Compound & Symmetry & System & experiment & Functional & Remark & Result \\
\hline
chalcopyrite CuBSe2 & - & (100) plane strained biaxially by -4.5% & - & PET-OMat-S (machine-learned potential) & without LO-TO splitting & highest zone-center phonon 604 cm⁻¹ \\
Zn2Cd3S3Se2 & #160 & - & - & OFR2 & - & calculated smallest direct gap 0.696 eV \\
CeScSi & #139 & (001) plane strained biaxially by -1% & unstrained CeScSi (P-1): ordered moment = 1.51 μB (for Ce, 1.5 K, neutron powder diffraction) & HSE06 & - & density of states within about 0.2 eV of the Fermi level 0.313 states/eV per atom; spin polarisation near the Fermi level 54.18 %; largest spin moment on one atom 1.238 μB \\
ZrW2S2Se4 & #5 & - & - & r²SCAN+rVV10 & - & formation energy -0.82 eV per atom \\
K2MnH5 & P4/mmm & - & - & HSE06 & not the ground state & magnetic moment 0.00 μB per atom \\
ScNb2Mn3 & P4/mmm & at 8 GPa & - & SCAN & doubtful: the cells may be in different spin or electronic states, so their differences needn't come from the stated change & magnetic moment 0.20 μB per atom \\
AlB2P3 & #156 & pressure: 12 GPa & - & r2SCAN & without LO-TO splitting & highest zone-center phonon 813 cm⁻¹ \\
Ca2MgPAs & Cmc21 & +1.6% biaxial strain in the (010) plane & - & LDA & - & volume 23.6 Å³ per atom \\
Be4CdTe5 & #119 & uniaxially strained by -1.6% along [001] & - & PET-OMat-S (machine-learned potential) & - & lowest optical phonon at the zone centre (negative if imaginary) 42.08 cm⁻¹ \\
ZrSn2S3Se3 & #156 & - & - & HSE06+D3(BJ) & - & calculated band gap 1.04 eV \\
Sc2PbSnO6 & #148 & - & - & M06-SX & - & calculated smallest direct gap 4.882 eV \\
BaSbAsO6 & #149 & pressure: 4 GPa & - & HSE06 & - & volume 14.1 Å³ per atom \\
KAg3ZrSe4 & #215 & uniaxially strained by +0.8% along [110] & - & HISS & - & calculated band gap 2.44 eV \\
CsCaBN2 & I-4m2 & - & - & EV93 & - & hole mass (harmonic mean over directions) 1.683 m_e \\
Ge2N2O & Cc & - & - & HSE06 & - & calculated band gap 4.29 eV \\
BaGa2SeSTe2 & #40 & - & - & r²SCAN+D3(BJ)-ATM & doubtful: it includes the strain energy of another functional's geometry & formation energy -1.12 eV per atom \\
Y6AlSnC2 & #225 & - & - & PBEsol & - & density of states within about 0.2 eV of the Fermi level 0.301 states/eV per atom; shear modulus (Hill average) 69.28 GPa; Young's modulus (Hill average) 164.3 GPa; elastic constant C11 195.5 GPa; elastic constant C12 33.15 GPa; elastic constant C44 62.32 GPa \\
K2NiF4-type Rb2MgF4 & - & uniaxially strained by +3% along [100] & - & PBEsol & - & volume 16.4 Å³ per atom \\
α-HgS & - & (11-20) plane strained biaxially by -1.6% & unstrained HgS (P3221): volume = 23.55 Å³/atom (diffraction) & r²SCAN+D4+SOC & - & volume 23.9 Å³ per atom \\
GeSb2S2Te2 & #160 & strained +1.2% in shear between [11-20] and [0001] & - & rVV10 & without LO-TO splitting & highest zone-center phonon 232 cm⁻¹ \\
CaAuB & #187 & - & - & LDA & - & volume 17.3 Å³ per atom \\
Sr2CAs2BrI & #8 & - & - & PBEsol & doubtful & mean electronic relative permittivity 6.069; long-wavelength refractive index (mean over directions) 2.463 \\
Ti3C2V & #194 & - & - & r²SCAN+SOC & - & volume 12.3 Å³ per atom \\
AgSbSe2S & Cmc21 & - & - & r²SCAN+D4+SOC & doubtful: it includes the strain energy of another functional's geometry & energy of mixing from AgSbSe3 and AgSbS3 in the Cmcm structure 11.72 meV/atom \\
CsKSe & #216 & - & - & PBEsol & - & formation energy -1.06 eV per atom \\
Y2AuAg3 & #99 & - & - & r2SCAN & - & density of states within about 0.2 eV of the Fermi level 0.367 states/eV per atom \\
NaAlS2 & #115 & - & - & PET-OMAD-S (machine-learned potential) & without LO-TO splitting & highest zone-center phonon 484 cm⁻¹ \\
LiScBr4 & #10 & - & - & rVV10 & doubtful & hole mass (harmonic mean over directions) 0.978 m_e \\
CaPtSe6 & #2 & at the lattice parameters of BaPtSe6 & - & r2SCAN & doubtful & mean electronic relative permittivity 7.194; long-wavelength refractive index (mean over directions) 2.682 \\
VSeBr & P21/m & at 2 GPa & - & HSE06+D3 & doubtful: the k-points may have missed a band edge, or a crossing of bands & calculated band gap 1.15 eV \\
chalcopyrite ZnSiP2 & - & uniaxially strained by -3% along [110] & unstrained ZnSiP2 (I-42d): static permittivity = 11.2 & r2SCAN & - & static dielectric constant 11.2 \\
TiMoSi & #129 & - & - & HISS & - & density of states within about 0.2 eV of the Fermi level 0.462 states/eV per atom \\